## Ca₂GePd₂ in Cmce
r²SCAN+rVV10 results
total magnetic moment per atom: 0.00 μB/atom

## InZr in Cmcm, (112)-oriented surface
DFT (PBEsol) results
workfunction: 4.04 eV

## Br₄F₃HRb₈ in R-3m
r²SCAN+rVV10 results
theoretical Eg: 3.99 eV

## LiHgSn2P2 in P-3m1
r2SCAN meta-GGA results
density ρ: 6.06 g/cm3
E_compound − E_competing phases: 40 meV per atom
cohesion energy: 2.75 eV/atom
density of states at the Fermi energy: 0.27 per eV per atom

## CGe₇In₇O₂₈Sc in P1, (-113)-oriented surface
r2SCAN meta-GGA results
surface energy σ: 0.97 J m-2

## F₂Pb₃S₂ in I2₁3
r2SCAN meta-GGA results
volume per atom: 26.7 Å3/atom

## CdIn₄S₄Se₄Zn in Pm
r²SCAN+rVV10 results
total magnetic moment per atom: 0.00 μB/atom

## PSeSi in P2₁
r²SCAN+rVV10 results
incompressibility: 27 GPa

## As₄BeGeSiZn in I-4
HSE06 hybrid DFT results
ΔHf: -0.25 eV/atom

## calcite-type AlBO3 in R-3c, F on O's site
the study of a defect in DD-RSH-CAM (with r²SCAN's lattice and size correction) results
donor level below the CBM (DD-RSH-CAM): 2.33 eV
defect acceptor level above the VBM (DD-RSH-CAM): 8.05 eV
distance of the deepest charge transition level from the closer band edge, calculated with DD-RSH-CAM: 2.33 eV

## As₃Au₂ in C2/m, (010)-oriented surface, slab: large
the study of adsorption in BEEF-vdW (on RPBE's structures) results
σ(E_ads) of COOH from the BEEF-vdW ensemble: 0.20 eV
σ(E_ads) of HCOO from the BEEF-vdW ensemble: 0.25 eV
BEEF-vdW error estimate for the adsorption energy of COOH relative to that of HCOO: 0.09 eV

## Br₄CdPb in P2₁2₁2₁
r²SCAN+rVV10 results
ΔHf: -0.99 eV/atom

## In8Ga16PN23 in Pm, (010) surface
r2SCAN meta-GGA results
surface energy σ: 1.41 J m-2

## ilmenite-type GeMgO₃ in R-3
DD-r²SCANH with spin-orbit coupling results
theoretical Eg: 7.68 eV
lab value: GeMgO3 (Pbca): optical gap 5.68 eV (polycrystal, 295 K, diffuse reflectance)

## ClF₃GeSn in P2₁3
r²SCAN+rVV10 results
shear modulus μ: 11 GPa
Young's modulus (Y): 30 GPa

## Sc₂Te₃ in P2₁/m
r²SCAN+rVV10, harmonic results
min. optical phonon freq. at Γ (DFT-r2SCAN, neg. if imag.): 57 cm-1
frequency of the top phonon branch at Γ at the r2SCAN level, ignoring LO-TO splitting: 259 cm-1
minimum r2SCAN phonon frequency at cell-doubling zone-boundary points (negative if imaginary): 24 cm-1
largest-magnitude imaginary frequency in the r2SCAN phonon spectrum (shown as negative, 0 if none): 0 cm-1
maximum phonon frequency (r2SCAN): 264 cm-1
centre of gravity of the r²SCAN vibrational density of states: 134 cm-1